Benchmark for α-Na3AlH6

Highest zone-center phonon (calculated without LO-TO splitting). Calculations give 1590 cm⁻¹ with r2SCAN. In the lab it is 1556 cm⁻¹ (Raman).

Formation energy. Calculations give -0.265 eV/atom with r2SCAN, -0.179 eV/atom with PBE and -0.284 eV/atom with r²SCAN+rVV10. Experiment gives -238 kJ/mol, or -0.247 eV per atom (formation enthalpy).

Volume. Calculations give 10.94 Å³/atom with r²SCAN+rVV10, 11.16 Å³/atom with r2SCAN and 11.49 Å³/atom with PBE. Experiment gives 10.59 Å³/atom (diffraction) and 11.48 Å³/atom (diffraction).

Density. Calculations give 1.53 g/cm³ with r²SCAN+rVV10, 1.47 g/cm³ with PBE and 1.52 g/cm³ with r2SCAN. In the lab it is 1.455 g/cm³ and 1.45 g/cm³.